Computed values

Ta5Co intermetallic (C2/m) was studied in r²SCAN, where its volume equals 17 Å³/atom.
C36 TaCo2 (P6_3/mmc) was studied in r²SCAN (remark: the magnetic order is undecided), where its magnetic moment equals 1.1 μB/atom.
Within r²SCAN, NiAs-type IrSb is found to have a formation energy of -0.2 eV/atom.
Within r2SCAN+rVV10, zirconium tin oxide (ZrSnO4) (P2/c) is found to have a volume of 12 Å³/atom.
Within r2SCAN+rVV10, Sc4BSe3 (Cmmm) is found to have a volume of 19 Å³/atom.
Within r2SCAN+U, β-VTeO4 (P2_1/c) is found to have a shear modulus of 30 GPa and a Young's modulus of 71 GPa.
Within r2SCAN+rVV10, the (10-11) surface of NiB4 (R-3m) (no spin) is found to have a surface energy of 2.5 J/m2.
Within r²SCAN, Zr5GeSb3 (P6_3/mcm) is found to have a density of 7.77 g/cm³, an energy above competing phases of -21 meV/atom, a cohesive energy of 5.32 eV/atom and a states at Fermi level of 0.49 per eV per atom.
Within PET-MAD, on structures that it relaxed and DFT didn't, the (113) surface of Nb3Co4B7 (Cmcm) (remark: on (113), with the saddle 0.47 eV below the gas) is found to have a barrier to splitting gaseous H2O by a learned potential, which relaxed the structures of 0.00 eV.
Ba4VN4 (P-1) was studied in the study of doping limits (r2SCAN, against HSE06's band edges), where its n-type doping limit below the conduction-band bottom equals -0.05 eV, its p-type doping limit above the valence-band top equals -0.57 eV and its lower doping limit equals -0.57 eV.
A (131) slab of iron cobalt boride (FeCoB) (Fmmm) was studied in r²SCAN (remark: on (131), O next to Co and Fe, H to B, Co and Fe), where its barrier to splitting adsorbed H2O in r2SCAN equals 0.81 eV, its barrier to splitting gaseous H2O in r2SCAN equals 0.17 eV, its energy of H2O's fragments side by side in r2SCAN equals -0.91 eV and its transition-state energy for splitting H2O in r2SCAN equals 0.173 eV.
Within r2SCAN+rVV10, Ba2YCu3O7 (Pmmm) is found to have a volume of 13 Å³/atom. As measured, it has a volume of 13.24 Å³/atom (diffraction).
A (011) slab of nickel palladium silicide (Ni7PdSi8) (P-1) (no spin) was studied in r²SCAN, where its surface energy equals 1.8 J/m2.
Within RPA on RPBE's orbitals, for r2SCAN's lowest face, ScMgNi intermetallic (Cmcm) is found to have a surface energy by the RPA of 0.86 J/m².
Within r2SCANh, Ca7MgNb16O32 (Cm) is found to have a volume of 12 Å³/atom.
Ag2InAlSe4 (I-4) was studied in r2SCAN+rVV10, where its density equals 5.40 g/cm³, its energy above competing phases equals 1 meV/atom and its cohesive energy equals 3.55 eV/atom.
A (0001) slab of cobalt titanate (CoTiO3) (R-3) was studied in r²SCAN, where its adsorption energy of H by r2SCAN equals 0.377 eV.
Within r²SCAN, CuHg2BS4 (I-4) is found to have a density of 6.52 g/cm³, an energy above competing phases of 34 meV/atom and a cohesive energy of 3.16 eV/atom.
Within r2SCANh, silver magnesium indium telluride (AgMg2InTe4) (I-42m) is found to have a calculated band gap of 2.2 eV.
Within a hydrogen-like model (on r2SCAN's band mass), a H_i center in imiterite Ag2HgS2 (remark: a hydrogen-like estimate) is found to have a defect's donor level, below the conduction-band bottom of 0.01 eV and a defect's deepest level, from the nearer band edge of 0.01 eV.
Within r²SCAN, a (31-1) slab of iron aluminum silicide (Fe5Al4Si) (C2/m) is found to have a work function of 4.6 eV.
Within r²SCAN, yttrium selenide (Y3Se4) (I4/mmm) is found to have an elongation of the equilibrium shape of 1.27, a flatness of the equilibrium shape of 1, a share of the equilibrium shape on its main form of face of 72 %, a mean surface energy of the equilibrium shape of 0.519 J/m², a formation energy of a 5 nm particle of -2.007 eV per atom and a sphericity of the equilibrium shape of 0.80.
Within r2SCAN+rVV10, CuGa3As2Te2 (P-4m2) is found to have a volume of 25 Å³/atom.
CuRh2Te4 (Fd-3m) was studied in RPBE (remark: +4.05 eV on another face), where its adsorption energy of OOH by RPBE equals 3.21 eV.
Within r²SCAN, iron aluminum silicide (FeAlSi) (I4mm) is found to have a formation energy of -0.2 eV/atom.
A (013) slab of Th2S3-type titanium(III) oxide was studied in r²SCAN, where its surface energy equals 1.5 J/m2.
A (0001) slab of La2NI2 (R-3m) was studied in r2SCAN+rVV10, where its work function equals 4.5 eV.
strontium aluminum fluoride (Sr5Al3F19) (I4/m) was studied in HSE, where its calculated band gap equals 9.3 eV.
magnesium cadmium oxide (Mg2CdO3) (P-3m1) was studied in the study of doping limits (r2SCAN, against HSE06's band edges), where its n-type doping limit below the conduction-band bottom equals 0.36 eV and its p-type doping limit above the valence-band top equals 0.65 eV.
dithallium tritelluride (Tl2Te3) (C2/c) was studied in r²SCAN, where its shear modulus equals 9 GPa and its Young's modulus equals 23 GPa.
trirutile iron tellurate was studied in r²SCAN, where its bulk modulus equals 200 GPa.
A (10-12) slab of barium gold arsenide (BaAuAs) (P6_3/mmc) was studied in r²SCAN (remark: on (10−12), next to As and Ba), where its barrier to splitting adsorbed N2 in r2SCAN equals 3.70 eV, its barrier to splitting gaseous N2 in r2SCAN equals 3.55 eV and its transition-state energy for splitting N2 in r2SCAN equals 3.546 eV.